[LAK] SnSi4C5 (R3m): m_e* = 0.41 m_0
[GGA-PBE] O3-LiCoO2 (remark: doubtful): average electronic part of the relative permittivity = 8.434
[LDA] AlZrN2 (P-3m1), on the lattice of AlMoN2: calculated energy band gap = 0.00 eV
[GGA-PBEsol] SnWO5 (Pm, No. 6), applied [001]–[010] shear of +4.5% (remark: doubtful: the cells may differ in a second way, such as a distortion that only some of them made, so their differences needn't come from the stated change): m_e* = 0.55 m_0
[SevenNet-l3i5 (machine-learned potential)] Cu6SbSn (P4/mmm, No. 123): heat of formation = 0.05 eV atom⁻¹
[SCAN] WHfS4 (P-3m1, No. 164), cell parameters taken from WMoS4: D(E) averaged from about 0.4 eV below to about 0.4 eV above E_F = 0.135 states/eV per atom
[optB88-vdW] MoSeTe (P-6m2): m_e* = 0.73 m_0
[MS2] willemite-II Si3N4, P = 8 GPa: average volume per atom = 9.3 Å³ per atom; vs expt.: Si3N4 (P63/m) at ambient pressure: volume = 10.40 Å³/atom (295 K, diffraction)
[MACE-MPA-0 (machine-learned potential)] wurtzite GaAs (P63mc, No. 186), (0001)-plane biaxial strain: +3%: lowest q = 0 optical phonon frequency ν_opt (minus sign if imaginary) = 58.63 cm^-1
[GGA-PBEsol] LaAlO3 (I4/mcm, No. 140): average volume per atom = 10.8 Å³ per atom; vs expt.: LaAlO3 (Pm-3m): volume = 11.11 Å³/atom (diffraction)
[rev-vdW-DF2] tungstenite (WS2) (P63/mmc, No. 194): average volume per atom = 18.0 Å³ per atom; vs expt.: volume = 17.68 Å³/atom (diffraction)
[GGA-PBEsol] TlScF4 (P4/mmm, No. 123) (remark: doubtful): m_e* = 0.56 m_0
[GGA-PBEsol] NaGe2 (P-3m1, No. 164), cell parameters taken from SrGe2: D(E) averaged from about 0.2 eV below to about 0.2 eV above E_F = 0.462 states/eV per atom, ⟨v_F⟩ = 5.116 10⁵ m/s
[PBE0@PBE] BaIn2Te4, two-dimensional structure, cell parameters taken from BaBi2Te4: calculated energy band gap = 1.91 eV
[r²SCAN+D3(BJ)] Mo2Re2SSe7 (P3m1, No. 156): average volume per atom = 20.0 Å³ per atom
[mBJ] KScTi2O6 (Fm-3m, No. 225) (remark: doubtful): harmonic average of the effective mass of holes over crystal directions = 1.144 m_0
[SCAN] PbHgSeTe (P4/mmm), at 6 GPa: calculated energy band gap = 0.00 eV
[PET-OMat-S (machine-learned potential)] AuCdSn8 (C222, No. 21): average volume per atom = 27.3 Å³ per atom
[GGA-PBEsol] InCuO (P2/c, No. 13), +4.5% [100] uniaxial strain: D(E) averaged from about 0.4 eV below to about 0.4 eV above E_F = 0.246 states/eV per atom, energy relative to the unstrained structure = 2.419 meV atom⁻¹
[MACE-MPA-0 (machine-learned potential)] ThAu2 (P6/mmm, No. 191), P = 3 GPa: bulk modulus B = 140 GPa
[GGA-PBEsol] HfTi3Si2Ge2 (Pm, No. 6): a-axis lattice constant = 5.101 Å, lattice parameter b = 3.706 Å, unit cell dimension c = 6.647 Å, density = 6.920 g cm⁻³, average nearest-neighbour interatomic distance = 2.540 Å, angle β between the conventional lattice vectors a and c = 90.39 °
[LDA] LaHg2 (P6/mmm, No. 191): D(E) averaged from about 0.2 eV below to about 0.2 eV above E_F = 0.678 states/eV per atom, ⟨v_F⟩ = 5.605 10⁵ m/s
[PET-OMat-S (machine-learned potential)] CaMgF4 (P4/mmm, No. 123), (100)-plane biaxial strain: +2%: average volume per atom = 12.4 Å³ per atom
[GGA-PBEsol] LuYO3 (P3m1, No. 156), cell parameters taken from LaYO3: lowest q = 0 optical phonon frequency ν_opt (minus sign if imaginary) = 79.65 cm^-1, average electronic part of the relative permittivity = 4.424, mean long-wavelength refractive index = 2.103, birefringence n_∥ − n_⊥ relative to the optic axis = -0.017